Within PBE, Ni₂SiGe (space group Pmc2₁) (-2.25% uniaxial strain along [010]) is found to have a density of states within about 0.2 eV of the Fermi level of 0.282 states/eV per atom, an energy relative to the unstrained cell of 2.556 meV/atom and a uniaxial stress, positive in tension of -2.687 GPa.
Ta₃CN₂ (space group C2/m) (-1% uniaxial strain along [100]) was studied in r²SCAN, where its longest distance from Ta to its first shell of neighbours equals 2.357 Å and its mean transverse strain equals 0.293 %.
Within LDA, AuSiAs (space group F4̄3m) (remark: doubtful) is found to have a mean Fermi velocity of 5.662 10⁵ m/s.
Co2Cu2InAl (space group P-6m2) was studied in PET-OMat-S (machine-learned potential), where its volume equals 13.5 Å³ per atom.
LiBiO₃ (space group R3̄c) was studied in rSCAN (remark: doubtful: it includes the strain energy of another functional's geometry), where its formation energy equals -1.36 eV per atom.
Within PBEsol, FeB-type TiSi (space group Pnma) is found to have a lattice constant a of 6.455 Å, a lattice constant b of 3.622 Å, a lattice constant c of 4.963 Å, a density of 4.348 g/cm³, a mean distance to the nearest neighbour of 2.468 Å and a shortest distance from Ti to another atom of 2.544 Å. In experiments on TiSi (Pnma), a = 6.55, b = 3.64, c = 4.99 Å (published cell of synthetic TiSi, on the paper's own axes) and the density is 4.34 g/cm³ (orthorhombic, printed as specific gravity).
HfNbO4 (space group P-4m2) was studied in PBEsol, where its volume equals 10.6 Å³ per atom.
A sheet of In2SSeTe was studied in PBE, where its density of states within about 0.2 eV of the Fermi level equals 0.231 states/eV per atom.
Ag₂CdGeSe₄ (space group Fmm2) was studied in AM05 (remark: doubtful: it includes the strain energy of another functional's geometry), where its energy relative to the I-4 order equals 7.322 meV/atom.
BaCaMg₄Bi₄ (space group P2/m) was studied in PET-OMat-S (machine-learned potential), where its bulk modulus equals 32 GPa.
wurtzite ZnS (space group P63mc) was studied in PBEsol (remark: without LO-TO splitting), where its highest zone-center phonon equals 337 cm⁻¹. Measurements on ZnS (F-43m) find a highest zone-centre phonon of 276.9 cm⁻¹ (inelastic neutron scattering at room temperature).
Within PBE, SnGe₂Te₃ (space group Cm) (-1% biaxial strain in the (100) plane) is found to have an energy relative to the unstrained cell of 1.859 meV/atom and a mean in-plane stress, positive in tension of -0.980 GPa.
Within MACE-MPA-0 (machine-learned potential), NbWAl₁₀ (space group P312) (remark: without LO-TO splitting) is found to have a highest zone-center phonon of 346 cm⁻¹.
Within PBEsol, Mg₃CdO₄ (space group C2/m) is found to have a density of 5.004 g/cm³, a mean distance to the nearest neighbour of 2.115 Å, a lattice constant a of 10.23 Å, a lattice constant b of 3.066 Å, a lattice constant c of 5.359 Å and a β of the conventional cell of 100.2 °.
V3Nb3CN5 (space group Cm) was studied in PET-OMAD-S (machine-learned potential) (remark: without LO-TO splitting), where its highest zone-center phonon equals 803 cm⁻¹.
face-centered cubic Li was studied in PBEsol, where its density of states within about 0.4 eV of the Fermi level equals 0.477 states/eV per atom, its shear modulus (Hill average) equals 5.67 GPa, its Young's modulus (Hill average) equals 14.97 GPa and its energy relative to the R-3m structure equals 4.15 meV/atom. Experiment gives Li (Im-3m) a shear modulus of 4.22 GPa. Experiment gives Li (bcc, Im-3m) a Young's modulus of 11.7 GPa.
NaLiNb₂O₆ (space group R3) (+0.8% biaxial strain in the (11-20) plane) was studied in PET-OMAD-S+D3(BJ) (machine-learned potential), where its volume equals 11.2 Å³ per atom.
Within r²SCAN, LaYH₆O₆ (space group P6̄) (+1.2% biaxial strain in the (0001) plane) is found to have a hole mass (harmonic mean over directions) of 1.089 m_e, an energy relative to the unstrained cell of 0.602 meV/atom and a mean in-plane stress, positive in tension of 1.288 GPa.
Within WC, TiVO₄ (space group Imm2) is found to have a magnetic moment of 0.16 μB per atom.
CdCuO₂ (space group P4/mmm) was studied in r2SCAN+rVV10 (remark: doubtful), where its density of states within about 0.2 eV of the Fermi level equals 0.185 states/eV per atom.
Within LDA (VWN), SnSc₂Te₄ (space group R3̄m) (remark: doubtful: the gap is so narrow that the bands may be inverted) is found to have an electron effective mass of 0.95 electron masses.
MgCdSn2O6 (space group R3) (-2% biaxial strain in the (0001) plane) was studied in PBE, where its hole mass (harmonic mean over directions) equals 2.051 m_e.
Within LAK, Ca₃AsSb (space group Pmm2) is found to have a shear modulus (Hill average) of 16.69 GPa, a Young's modulus (Hill average) of 42.45 GPa, a Poisson's ratio (Hill average) of 0.272, a longitudinal speed of sound in a polycrystal of 4.336 km/s and a transverse speed of sound in a polycrystal of 2.427 km/s.
Within PBE, VTiCN (space group P4/mmm) is found to have a formation energy of -0.99 eV per atom.
FeCoNi₂ (space group P3̄m1) was studied in EAM (force field), where its elastic constant C44 equals 57.56 GPa, its Poisson's ratio (Hill average) equals 0.326, its longitudinal speed of sound in a polycrystal equals 5.349 km/s, its transverse speed of sound in a polycrystal equals 2.717 km/s and its elastic Debye temperature equals 406.4 K.
Within non-SCC DFTB (tight binding), SiO₂ (space group Ima2) is found to have a volume of 16.8 Å³ per atom. Measurements on SiO2 (P3221) find a volume of 12.56 Å³/atom (298 K, diffraction).
Within PET-MAD-S 1.6 (machine-learned potential), Na₈InAg₃Pb₄ (space group P6̄m2) is found to have a volume of 27.9 Å³ per atom.
HfGeO₄ (space group Pmn2₁) (+0.8% biaxial strain in the (001) plane) was studied in PBEsol, where its longest distance from Hf to its first shell of neighbours equals 2.088 Å and its strain normal to the (001) plane equals -1.223 %.
cubic perovskite CsSnBr₃ (-1.2% biaxial strain in the (111) plane) was studied in HSE06, where its computed smallest direct gap equals 0.508 eV.
CoZnAsBr (space group R3m) was studied in PBEsol, where its lattice constant a equals 3.498 Å, its lattice constant c equals 22.11 Å, its density equals 5.936 g/cm³, its mean distance to the nearest neighbour equals 2.313 Å, its shortest distance from Br to its first shell of neighbours equals 2.374 Å and its longest distance from Br to its first shell of neighbours equals 2.593 Å.
Within r²SCAN, NbWSe₂Te₂ (space group P3m1) is found to have a computed band gap of 0.00 eV.
Within PET-MAD-S 1.6 (machine-learned potential), MgGeN₂ (space group P3m1) is found to have a lowest optical phonon at the zone centre (negative if imaginary) of 172.2 cm⁻¹.